With GW (G₀W₀@PBE), we obtain for Sc2AlGaO6 (R3) (+3.6% biaxial strain in the (0001) plane) a calculated minimum direct energy gap of 5.353 eV.
With DFT (PBE), we obtain for Ni2Co2Fe3Mn (Fmmm) (under biaxial strain of +2% in the (001) plane, other dimensions fixed) (remark: doubtful) an E(ε) − E(0) of 10.69 meV atom⁻¹.
Calculations on Zn5Fe5CdCa (P3m1) with DFT (PBEsol) yield a DOS within ~0.4 eV of EF of 0.754 states/eV per atom, a DOS spin polarization near EF of -34.09 % and a maximum local spin moment of 2.250 μB.
With PBE+D3, we obtain for GaSb (P63mc) (on the lattice of InSb) (remark: doubtful: the pseudopotential, basis or grid may have caused an error; without LO-TO splitting) a top zone-centre optical mode of 211 cm^-1. As measured, GaSb (F-43m) has a highest zone-centre phonon of 226 cm⁻¹ (by Raman scattering, on a bulk sample).
With DFT (PBEsol), we obtain for Ni4HfSrSi4 (C2/m) ((010) in-plane biaxial strain of +3%) a DOS within ~0.2 eV of EF of 0.680 states/eV per atom, an E(ε) − E(0) of 18.97 meV atom⁻¹ and a direction-averaged in-plane stress σip (positive for tension) of 6.645 GPa.
Calculations on Mo4Ti8CN3 (P-3m1) (under 8 GPa pressure) with DFT (r2SCAN) yield a ΔV/V0 of -3.607 %.
Calculations on L12 FePt3 (Pm-3m) with DFT (LDA) (remark: not the ground state; without LO-TO splitting) yield a top zone-centre optical mode of 201 cm^-1.
Calculations on Cd3MgS2Se2 (Cm) with HSE06@PBE yield a calculated minimum direct energy gap of 1.900 eV.